Calculated properties

With DFT-r2SCAN, we obtain for tetragonal RuPt (P4/nmm, #129) an a-axis lattice constant of 2.711 Å, a length of lattice vector c of 7.830 Å, a volumetric mass density of 17.08 g/cm3 and a mean nearest-neighbour (NN) spacing of 2.651 Å.

With DFT-PBEsol, we obtain for trigonal Ti2S (P-3m1, #164) an elastic modulus C13 of 98.89 GPa, an elastic modulus C33 of 232.5 GPa, an elastic modulus C44 of 62.84 GPa, a Hill-averaged Poisson ratio of 0.322, a longitudinal wave speed cL in a polycrystal of 6.702 km s⁻¹ and a shear sound speed (polycrystalline) of 3.434 km s⁻¹.

Calculations on Mn2NiPt9 (P-3m1) (+2.4% biaxial strain in the (0001) plane) with DFT-HSE06 yield a total magnetic moment per atom of 1.07 μB per atom.

Calculations on BaCaTi2O6 (R3) with LDA+U yield a theoretical energy gap of 3.62 eV.

Calculations on tetragonal La2CuO2 (I4/mmm, #139) with SevenNet-l3i5 (machine-learned potential) yield an elastic modulus C44 of 7.66 GPa and a Hill-averaged Poisson ratio of 0.365.

Calculations on monoclinic PbSnO3 (C2/m, #12) with r2SCAN+rVV10 yield a theoretical energy gap of 2.44 eV. When PbSnO3 (Fd-3m) is measured, the band gap is 2.8 eV (powder, UV-vis diffuse reflectance).

With HISS, we obtain for Ge5S2Se2Te (R3m) a volume of 23.6 Å³/atom.

With PET-MAD-S 1.6+D3(BJ) (machine-learned potential), we obtain for cubic Cs2NaScH6 (Fm-3m, #225) a longitudinal wave speed cL in a polycrystal of 3.694 km s⁻¹, a shear sound speed (polycrystalline) of 2.321 km s⁻¹ and an elastic-constant Debye temperature TD of 293.2 K.

With DFT (LDA), we obtain for cubic Lu6In2O (Fm-3m, #225) (on the lattice of Y6In2O) an electronic DOS in a window of about ±0.2 eV centered on the Fermi energy of 0.864 states/eV per atom.

Calculations on AsAt3 (R-3) (at 6 GPa) with r2SCAN+rVV10 yield a volume of 32.8 Å³/atom.

Calculations on Rb2Ga2SeTe3 (C2) with DFT-HSE06 yield a volume of 36.7 Å³/atom.

Calculations on monoclinic CdSnGeZnS4 (Pm, #6) with DFT-r2SCAN yield a volumetric mass density of 4.388 g/cm3, a mean nearest-neighbour (NN) spacing of 2.419 Å, an a-axis lattice constant of 5.175 Å, a b lattice parameter of 3.903 Å, a length of lattice vector c of 9.600 Å and a β (conventional cell) of 103.9 degrees.

With PET-OMAD-S+D3(BJ) (machine-learned potential), we obtain for K3OCl (P4/mbm) a volume of 24.7 Å³/atom.

With DFT (LDA), we obtain for cubic CdZnSc4O8 (F-43m, #216) (on the lattice of CdZnIn4O8) a theoretical energy gap of 2.68 eV.

With DFT-r2SCAN, we obtain for tetragonal GaGe2Sb (I-42d, #122) (at 1.5 GPa) a volume of 25.4 Å³/atom.

With DFT-PBEsol, we obtain for rhombohedral WCl3 (R-3c, #167) (remark: doubtful: a missing or small moment may come from starting with too little spin, or none) an electronic DOS in a window of about ±0.2 eV centered on the Fermi energy of 0.771 states/eV per atom.